Calculated properties

TaNbV3 in Cm, at 9 GPa by HSE12s => volume 15 Å³ per atom
InGa3Al2P6 in Pmm2 by DFT (r2SCAN) => volume 21 Å³ per atom
AlBP$_{2}$ in R3m by r2SCAN-L => volume 16 Å³ per atom
tantalum oxide (Ta$_{2}$O$_{5}$) in C2/m, -1% (100) biaxial strain by DFT (r2SCAN) => volume 17 Å³ per atom; vs experimental value: unstrained Ta2O5 (Pmmm): volume 12.73 Å³/atom (diffraction)
Cs2RbGaF6 in R-3 by vdW-DF => volume 20 Å³ per atom
intermetallic TiAuZn in P4mm by HISS => volume 16 Å³ per atom
Mg$_{2}$Hg$_{4}$SeS$_{5}$ in Cm by hybrid DFT (HSE06) => volume 25 Å³ per atom
intermetallic Sc$_{7}$In in Fm-3m by rSCAN => volume 24 Å³ per atom
cadmium hafnium oxide (CdHfO$_{3}$) in R3c by optB88-vdW => volume 13 Å³ per atom
Ta$_{4}$GeP$_{3}$ in C2 by OFR2 => volume 16 Å³ per atom
Ca4ZnSe5 in R-3m by DFT (r2SCAN) => volume 25 Å³ per atom
intermetallic Ti$_{2}$Co in I4/mmm, at 4 gigapascals by hybrid DFT (HSE06) => volume 14 Å³ per atom; vs experimental value: Ti2Co (Fd-3m) at ambient pressure: volume 12.70 Å³/atom (diffraction)